Computed values

Au₃FrSe₂ (P3̄m1), I_Se center, 1 in 12 by optB88-vdW (remark: doubtful: it includes the strain energy of another functional's geometry) → energy of substitution 0.8 eV
SnAlV₆ (Pm3̄) by HISS → total magnetic moment per atom 0.4 μB/atom
alpha-HgS, Cd_Hg center, 8.33% Cd by HSE06+D3 → computed maximum bandgap in the neighbourhood of the Fermi energy 2.267 eV, computed highest occupied to lowest unoccupied eigenvalue gap 2.267 eV [experiment: undoped HgS (cinnabar (alpha), P3121): band gap 2.1 eV (direct)]
AlTlAgCuS₄ (I4̄) by MACE-MPA-0+D3(BJ) (machine-learned potential) → average volume per atom 21 Å³ per atom
AgLiSO₄ (I4̄), (100) slab, 5.1 Å film by hybrid DFT (HSE06) → computed minimum direct band gap 4.749 eV
Li₂SiGe₃As₆ (P1) by DFT (LDA) (remark: doubtful: it includes the strain energy of another functional's geometry) → enthalpy of formation -0.1 eV per atom
Al₅ScN₆ (P31m), (101̄0) slab, 14.3 Å film by r2SCAN+D3(BJ) → computed band gap 3.6 eV
TiSc₂B₆ (P6/mmm), (101̄0) slab, 13.9 Å film by DFT-PBEsol → γ_surf 3.3 J/m2
GaAl₃Mg₂Ge₂N₈ (Cm) by DFT (r2SCAN) → average volume per atom 11 Å³ per atom
In5Ga2Te5Se2 (P1), neutral Se vacancy (next to 6 In), 42-atom cell, from the pure elements by DFT-PBEsol (remark: doubtful) → defect formation enthalpy ΔH_f 1.5 eV
Sn₄Zn₂Sr₃, (110)-cut slab, about 9 Å thick (on the ordered crystal's own axes), with Ge for the outermost Sn by hybrid DFT (HSE06) → computed band gap 0.0 eV
Al₃Ti (C2/m), Nb_Ti center, 1 in 9 by MS-B86bl → DOS within ~0.4 eV of E_F 0.511 states/eV per atom
Ta5Ga3, (100) film, about 10 Å thick by DFT (r2SCAN) → computed band gap 0.0 eV
Na₅BrI₄ (I4/mmm), Te_I center (site 2 of 2), 1 in 12 by M11 → total spin magnetic moment of the cell 1 Bohr magnetons, maximum local spin moment 0.545 Bohr magnetons
Bi₂Sb₄S₄Te₅ (Cm), 2D sheet, 1 layer by r2SCAN+D3(BJ) → hole conductivity effective mass (directional harmonic mean) 0.302 m0
Cu2InSe2S (Cc), (010) surface, 5.9 Å film by HSE12s → computed band gap 0.0 eV
Ag₃Te (Pm3̄m), Au_Ag center, 1 in 24 by PET-OMat-S (machine-learned potential) → energy of substitution 0.1 eV
In₂KF₇ (Cmmm) by DFT-PBEsol → average volume per atom 15 Å³ per atom [experiment: In2KF7 (P21/m): volume 14.44 Å³/atom (diffraction)]
CoCeGe₃ (I4mm), Zr_Ce center, 1 in 5 by r2SCAN+SOC → DOS within ~0.4 eV of E_F 1.414 states/eV per atom
MnPdSrGe₂ (I4̄m2) by rev-vdW-DF2 → DOS within ~0.2 eV of E_F 0.543 states/eV per atom, spin polarization around the Fermi energy 14.25 %, maximum local spin moment 3.052 Bohr magnetons
TlHgCl (P4/nmm), (100) slab, 8.7 Å film by HSE12 → computed minimum direct band gap 2.638 eV
CdSiPAs (Cc), (010) slab, 8.1 Å film by PBEsol+D3 (remark: doubtful: it includes the strain energy of another functional's geometry) → γ_surf 0.9 J/m2
ZnCoTi₂ (P4/mmm), (110) slab, 4.2 Å film by DFT-PBEsol → vacuum work function 4.2 eV
Ti3PtSi4 (Pm), neutral Si vacancy (site 3 of 4), 32-atom cell by DFT (r2SCAN) → DOS within ~0.4 eV of E_F 0.549 states/eV per atom
A15 IrV₃, Pt_V center, 1 in 24 by DFT-PBEsol → DOS within ~0.4 eV of E_F 0.857 states/eV per atom
Cu₂AgPS₄ (Pmn2₁), Pd_Cu center, 6.25% Pd by DFT-PBEsol (remark: doubtful: the moment doesn't fit the electron count, so bands are partly filled on this k-mesh) → total spin magnetic moment of the cell 0.571 Bohr magnetons, maximum local spin moment 0.187 Bohr magnetons
Th₂NSbO (I4̄m2), (100) slab, 6.0 Å film by DFT (LDA) (remark: doubtful: it includes the strain energy of another functional's geometry) → γ_surf 1.5 J/m2
Sr2CaAg6, (10-10) film, about 7 Å thick ({11-20} on the underlying hexagonal axes), with Cu for the outermost Ag by DFT (LDA) → computed band gap 0.0 eV
LiCaAs (Pnma), (001) surface, 11.8 Å film by DFT (LDA) → electron affinity 2.1 eV
ilmenite-type ZnGeO3 (R-3), Re substituting for Zn, 1 in 8 by DFT (r2SCAN) → energy of substitution 5.2 eV
RuPS (P2₁/c), (100) slab, 10.7 Å film by DFT (LDA) → computed minimum direct band gap 0.579 eV
Al₂PAs (P6̄m2), (112̄0) slab, 5.5 Å film by DFT (r2SCAN) → electron affinity 5.6 eV